First-principles data

compound & space group & system & functional & remark & result & measured \\
\hline
Y$_4$AuZn & P4/mmm & - & hybrid DFT (HSE06) & - & incompressibility 56 GPa & - \\
Mg$_4$Mn$_4$Si$_3$Ge & I4mm & +1.5% uniaxial strain parallel to [110] & DFT-PBEsol & not the ground state & magnetic moment per atom 0.56 μB per atom & - \\
MoNiAl$_2$ & Fm-3m & ε$_{biax}$ = +1% in the (001) plane & EAM (force field) & - & E$_{strained}$ − E$_{unstrained}$ -1.216 meV per atom; mean in-plane stress (negative in compression) -1.183 GPa & - \\
BaBiAsO$_6$ & P312 & - & r²SCAN+D3(BJ)-ATM & - & atomic volume 15.4 Å^3/atom & - \\
TiMn2 & I4/mmm & - & DFT-PBEsol & - & wavenumber of the lowest-lying optical phonon at the Brillouin zone centre (negative if imaginary) 201.1 cm-1 & - \\
TiNi2Al3 & P-3m1 & - & hybrid DFT (HSE06) & - & atomic volume 13.4 Å^3/atom & - \\
BiSbSTeSe & Cm & - & rVV10 & without LO-TO splitting & maximum zone-center phonon frequency (no LO-TO splitting) 216 cm-1 & - \\
CsScO2 & P4/nmm & - & DFT-PBEsol & - & electron band mass 0.99 mₑ & - \\
Sc$_4$SnO$_8$ & C2/m & at the lattice parameters of Sc$_4$GeO$_8$ & DFT (r2SCAN) & - & wavenumber of the lowest-lying optical phonon at the Brillouin zone centre (negative if imaginary) 106.8 cm-1; average ε$_∞$ 4.047; isotropically averaged refractive index n(λ → ∞) 2.012 & - \\
NBrCl & P-1 & ε$_{biax}$ = +1.6% in the (100) plane & rVV10 & without LO-TO splitting & maximum zone-center phonon frequency (no LO-TO splitting) 2303 cm-1 & - \\
Zr$_2$SnS$_2$Se$_4$ & P3m1 & at the lattice parameters of Zr$_2$TiS$_2$Se$_4$ & evGW0@r²SCAN & - & calculated energy band gap 0.83 eV & - \\
Ru$_3$Co$_2$Al$_5$ & P4/mmm & - & rSCAN & - & formation energy -0.63 eV/atom & - \\
Ti$_5$Ru & Cmmm & - & AM05 & - & density of states within about 0.2 eV of the Fermi energy 1.278 states/eV per atom & - \\
Pt$_3$In & Cmmm & - & r²SCAN+SOC & - & atomic volume 16.3 Å^3/atom & Pt3In (Pm-3m): volume 15.86 Å³/atom (diffraction) \\
tristrontium aluminate (Sr$_3$Al$_2$O$_6$) & I4/mmm & - & DFT (r2SCAN) & - & direction-averaged hole mass m$_h$ (harmonic mean) 1.093 mₑ & - \\
Y$_2$O$_2$ClI & P4mm & - & HSE06+BSE & - & 589 nm refractive index with excitonic contributions included 2.165 & - \\
Rb4I3BrF4 & Amm2 & +1% uniaxial strain along [001] & DFT (r2SCAN) & - & atomic volume 29.7 Å^3/atom & - \\
NaLaLiInCl$_6$ & R3 & - & r²SCAN0+SOC & - & atomic volume 28.2 Å^3/atom & - \\
TlMgBiBr$_6$ & P312 & - & DFT (r2SCAN) & - & direction-averaged hole mass m$_h$ (harmonic mean) 1.844 mₑ & - \\
Hf$_2$MoPt & Fm-3m & - & SCAN & - & density of states within about 0.2 eV of the Fermi energy 0.315 states/eV per atom; mean carrier speed at the Fermi energy 4.145 10⁵ m/s & - \\
Hg3Zn2SeTe4 & R3m & - & DFT-PBEsol & - & atomic volume 30.7 Å^3/atom & - \\
B19 TiAu & Pmma & +0.5% biaxial strain in the (001) plane & rVV10 & - & magnetic moment per atom 0.45 μB per atom & - \\
LaHg$_3$Al & I4mm & ε$_{biax}$ = -1% in the (001) plane & DFT (r2SCAN) & - & lattice constant a 4.586 Å; c-axis length 11.38 Å; D$_{calc}$ 10.66 g/cc; average distance from each atom to its closest neighbor 2.770 Å; d$_{min}$(La–first shell) 3.451 Å; d$_{max}$ from La to its first coordination shell 3.755 Å & - \\
ZrVN2 & Pmma & - & DFT-PBEsol & - & longitudinal wave velocity of the polycrystalline aggregate 8.262 km s⁻¹; speed of sound (shear waves, polycrystal) 4.588 km s⁻¹; θ$_D$ from the mean sound velocity 700.5 K & - \\
Rh$_7$Ga & Fm-3m & at the lattice parameters of Co$_7$Ga & PET-OMat-S (machine-learned potential) & without LO-TO splitting & maximum zone-center phonon frequency (no LO-TO splitting) 425 cm-1 & - \\
silicon monophosphide (SiP) & C2/m & +3% uniaxial deformation along [010], cell otherwise fixed & rVV10 & without LO-TO splitting & maximum zone-center phonon frequency (no LO-TO splitting) 517 cm-1 & unstrained SiP (Cmc21): highest zone-centre phonon 554 cm⁻¹ (polarised Raman) \\
MoAg$_8$ & I4/mmm & - & SevenNet-l3i5 (machine-learned potential) & - & wavenumber of the lowest-lying optical phonon at the Brillouin zone centre (negative if imaginary) 81.77 cm-1 & - \\
HfPtSi & P6$_3$mc & - & DFT-PBEsol & - & incompressibility 177 GPa & - \\
CaSc$_3$ & P-6m2 & - & PET-OMAD-S (machine-learned potential) & - & formation energy 0.11 eV/atom & - \\
BaSrSn$_2$N$_4$ & I-4 & +1% uniaxial deformation along [110], cell otherwise fixed & DFT-PBEsol & doubtful & static relative permittivity 17.8 & - \\
CuCNTe & R3m & - & PET-OMAD-S (machine-learned potential) & - & formation energy 0.39 eV/atom & - \\
YAgCu & I4mm & - & PET-OMAD-S (machine-learned potential) & - & incompressibility 86 GPa & - \\